DFT results

With WC, we obtain for the (100) facet of orthorhombic ordered Zr0.5Ti0.5Si (Pmn21) (3.7 Å film) (remark: doubtful: it includes the strain energy of another functional's geometry) a surface energy of 2.2 J/m^2. With EAM (force field), we obtain for trigonal Co4Cu3 (P3m1) a c44 of 49.57 GPa. With HSE06@PBE, we obtain for a two-dimensional crystal of 3R-WS2 (1 layer) a calculated minimum vertical band gap of 2.424 eV. Experiment gives bulk WS2 (3R, R3m) a smallest direct gap of 2.06 eV (77 K, A exciton transition energy, exciton binding not added). With DFT-PBEsol, we obtain for the (0001) facet of phenacite-type Ge3N4 (6.2 Å film) (remark: doubtful) a ⟨d_NN⟩ of 1.784 Å and a separation of the closest pair of atoms of 1.733 Å. With PET-OMAD-S+D3(BJ) (machine-learned potential), we obtain for the (110) facet of 3C-AlN (9.3 Å film) a surface energy of 2.8 J/m^2. With DFT-r2SCAN, we obtain for a two-dimensional crystal of rhombohedral BiSbSeTe2 (R3m) (2 layers) a hole effective mass (harmonic mean over directions) of 0.309 m_e. With PET-OMat-S+D3(BJ) (machine-learned potential), we obtain for orthorhombic CdHg2S3 (Cmc21) a G_VRH of 15.13 GPa, a VRH Young's modulus of 41.66 GPa, a maximum phonon frequency at Γ (simulation cell) of 288.3 cm-1, a ΔE_mix vs. P63mc CdS and P63mc HgS of 2.473 meV/atom, a VRH Poisson's ratio of 0.377 and an aggregate compressional wave velocity V_P of 3.419 km/s. With DFT-r2SCAN, we obtain for a neutral missing Li atom (site 1 of 2) in orthorhombic Li3VO4 (Pmn21) (32-atom cell) a calculated width of the largest electronic gap close to E_F of 4.015 eV and a calculated gap between the highest occupied and lowest unoccupied levels of 0.000 eV. In experiments on undoped Li3VO4 (Pmn21), the optical gap is 3.87 eV (single crystal, UV-visible transmission edge). With DFT-PBE, we obtain for the (11-20) surface of LiNiOS (R3m) (6.1 Å film) a calculated E_g of 0.0 eV. Calculations on Cd2HgCl6 (C2/m) with PET-OMat-S+D3(BJ) (machine-learned potential) yield a G_VRH of 8.28 GPa and a VRH Young's modulus of 21.89 GPa. Calculations on the (010) facet of orthorhombic YAlGe (Cmcm) (15.5 Å film) with DFT-PBE (remark: doubtful) yield a mean density of states in a window of roughly ±0.2 eV centred on E_F of 0.355 states/eV per atom. Calculations on the (110) facet of AlSb (13.1 Å film) with DFT-r2SCAN yield a calculated E_g of 0.9 eV. As measured, bulk AlSb (zincblende, F-43m) has a band gap of 1.58 eV (300 K).